Calculated properties

A 2D form of Hf2S2Se4Zr was studied in r²SCAN+rVV10 (remark: doubtful), where its conduction band minimum below the vacuum level equals 5.00 eV. CLi (#71) was studied in GGA-PBEsol, where its unit-cell parameter a equals 3.573 Å, its b-axis lattice constant equals 4.808 Å, its lattice parameter c equals 5.306 Å, its volumetric mass density equals 1.381 g cm⁻³, its mean nearest-neighbor separation equals 1.719 Å and its min. C–1NN distance equals 1.259 Å. Experiment gives it a = 3.656, b = 4.834, c = 5.442 Å (single crystal, powder X-ray diffraction, on the paper's own axes) and a density of 1.3 g/cm³ (orthorhombic).